First-principles data

Ba2 Ca1 S3 (space group P-3m1, no. 164), Na replacing Ba (NaBa), 1 in 8 / r²SCAN (remark: doubtful: the moment doesn't fit the electron count, so bands are partly filled on this k-mesh) / calculated largest Eg near the Fermi energy 2.590 eV / calculated HOMO-LUMO gap 0.000 eV
Al1 Ga5 Sb6 (space group Pm, no. 6), neutral Al on the Ga site (AlGa) (site 4 of 5), 24-atom cell / HSE / calculated largest Eg near the Fermi energy 1.003 eV / calculated HOMO-LUMO gap 1.003 eV
Ag1 B1 C4 N4 (space group P-43m, no. 215), Cl replacing C (ClC), 6.25% Cl / r²SCAN (remark: doubtful) / calculated largest Eg near the Fermi energy 1.615 eV
wurtzite MgSe (space group P63mc) / HSE / calculated largest Eg near the Fermi energy 3.639 eV / calculated HOMO-LUMO gap 3.639 eV [experiment: MgSe (zinc blende, F-43m): band gap 4.05 eV (300 K)]
K1 Sc1 Se2 (space group R-3m, no. 166) / RS-DDH / calculated largest Eg near the Fermi energy 2.666 eV / calculated HOMO-LUMO gap 2.666 eV
As1 Ga2 In2 P3 (space group Pm, no. 6), neutral As on the P site (AsP) (site 2 of 6), 32-atom cell / HSE12 / calculated largest Eg near the Fermi energy 1.537 eV / calculated HOMO-LUMO gap 1.537 eV
GdTaO4 (space group P2/c), Re substituting for Ta, 1 in 4 / HSE (remark: doubtful) / calculated largest Eg near the Fermi energy 2.215 eV
RbNaMg2P2 (space group P4mm), As substituting for P (site 2 of 2), 25% As / HSE / calculated largest Eg near the Fermi energy 1.765 eV / calculated HOMO-LUMO gap 1.765 eV
Al1 As5 Ga2 In2 (space group I-4m2, no. 119) / r²SCAN / calculated largest Eg near the Fermi energy 0.748 eV / calculated HOMO-LUMO gap 0.748 eV
K2SnSe3 (space group P-1), neutral Se-on-Sn antisite, 36-atom cell / N12-SX / calculated largest Eg near the Fermi energy 2.229 eV / calculated HOMO-LUMO gap 2.229 eV
Cd1 F1 Ra1 Sb1 (space group P4/nmm, no. 129) / HSE / calculated largest Eg near the Fermi energy 0.749 eV / calculated HOMO-LUMO gap 0.749 eV
Al4 N1 P3 (space group R3m, no. 160) / HSE / calculated largest Eg near the Fermi energy 1.237 eV / calculated HOMO-LUMO gap 1.237 eV
O1 Pb1 (space group P4/nmm, no. 129), Re replacing Pb (RePb), 1 in 16 / r2SCAN+rVV10 / calculated largest Eg near the Fermi energy 0.692 eV / calculated HOMO-LUMO gap 0.000 eV [experiment: undoped O1 Pb1 (tetragonal alpha-O1 Pb1 (litharge), P4/nmm): band gap 1.8 eV (single crystal, reflectivity)]
Ga1 Ge1 Na1 O4 (space group I-4, no. 82), neutral F interstitial (F_i), 35-atom cell / B3PW91 / calculated largest Eg near the Fermi energy 3.184 eV / calculated HOMO-LUMO gap 3.184 eV / total magnetic moment per cell 1 μ_B / max. atomic spin moment ms 0.624 μ_B
Al3 N1 P2 (space group P3m1, no. 156), neutral P on the Al site (PAl) (site 2 of 6), 36-atom cell / r2SCAN0 / calculated largest Eg near the Fermi energy 1.541 eV / calculated HOMO-LUMO gap 1.541 eV
Cs4H3Br (space group Pmmm), neutral Br vacancy, 32-atom cell / HSE / calculated largest Eg near the Fermi energy 2.195 eV / calculated HOMO-LUMO gap 0.686 eV / total magnetic moment per cell 1 μ_B / max. atomic spin moment ms 0.017 μ_B
Cd5 Mg1 S2 Se4 (space group R3, no. 146) / HSE / calculated largest Eg near the Fermi energy 2.044 eV / calculated HOMO-LUMO gap 2.044 eV
Ga1 In1 O4 Zn1 (space group R3m, no. 160), Fe replacing Zn (FeZn), 1 in 4 / r2SCAN+rVV10 (remark: doubtful: the moment doesn't fit the electron count, so bands are partly filled on this k-mesh) / calculated largest Eg near the Fermi energy 1.221 eV / calculated HOMO-LUMO gap 0.000 eV [experiment: undoped Ga1 In1 O4 Zn1 (R-3m): band gap 3.27 eV (powder, optical gap)]
Au1 O12 Y7 (space group C2/c, no. 15), far pair / GGA-PBEsol (remark: doubtful) / calculated largest Eg near the Fermi energy 1.428 eV
Ga1 N4 Sc3 (space group Pmmm, no. 47), Zr replacing Sc (ZrSc) (site 3 of 4), 8.33% Zr / r²SCAN / calculated largest Eg near the Fermi energy 0.728 eV / calculated HOMO-LUMO gap 0.000 eV
InAl5P6 (space group C222), Te substituting for P (next to 3 Al and 1 In), 1 in 12 / GGA-PBEsol / calculated largest Eg near the Fermi energy 1.285 eV / calculated HOMO-LUMO gap 0.000 eV
Se4 Sn1 Zn2 (space group P-42m, no. 111), neutral Se vacancy (VSe), 28-atom cell / optB88-vdW / calculated largest Eg near the Fermi energy 0.859 eV / calculated HOMO-LUMO gap 0.859 eV
Pb6 S1 Te5 (space group P-3m1, no. 164) / HSE / calculated largest Eg near the Fermi energy 1.054 eV / calculated HOMO-LUMO gap 1.054 eV
Al1 As4 Ga7 P4 (space group R3m, no. 160), Cd replacing Ga (CdGa) (site 2 of 7), 4.76% Cd / HSE / calculated largest Eg near the Fermi energy 1.490 eV / calculated HOMO-LUMO gap 0.000 eV
Al2 O9 Y4 (space group P21/c, no. 14), neutral O vacancy (VO) (site 4 of 9), 60-atom cell / HSE / calculated largest Eg near the Fermi energy 3.212 eV / calculated HOMO-LUMO gap 3.212 eV
Cu1 Ga1 Mg2 S4 (space group I-42m, no. 121), Se replacing S (SeS), 1 in 16 / TASK / calculated largest Eg near the Fermi energy 2.731 eV / calculated HOMO-LUMO gap 2.731 eV
Al1 Ga2 Sb3 (space group Pmm2, no. 25) / HSE / calculated largest Eg near the Fermi energy 1.036 eV / calculated HOMO-LUMO gap 1.036 eV
ZnGa2SiAs4 (space group I-42m), In substituting for Ga, 1 in 10 / MN12-SX / calculated largest Eg near the Fermi energy 1.541 eV / calculated HOMO-LUMO gap 1.541 eV
As4 B2 Ga1 In1 (space group P1, no. 1), neutral Ga vacancy (VGa), 32-atom cell / HSE / calculated largest Eg near the Fermi energy 0.731 eV / calculated HOMO-LUMO gap 0.000 eV
Ga2 Ge1 O8 Sc2 (space group C2/m, no. 12) / HSE / calculated largest Eg near the Fermi energy 4.856 eV / calculated HOMO-LUMO gap 4.856 eV
Mg3 O6 W1 (space group R-3, no. 148), S replacing O (SO) (site 1 of 2), 4.17% S / r²SCAN (remark: doubtful: the cell isn't fully relaxed) / calculated largest Eg near the Fermi energy 2.891 eV / calculated HOMO-LUMO gap 2.891 eV
Ac1 Fe1 H6 Na1 (space group P3m1, no. 156), neutral Na on the Fe site (NaFe), 54-atom cell / r²SCAN / calculated largest Eg near the Fermi energy 1.183 eV / calculated HOMO-LUMO gap 0.000 eV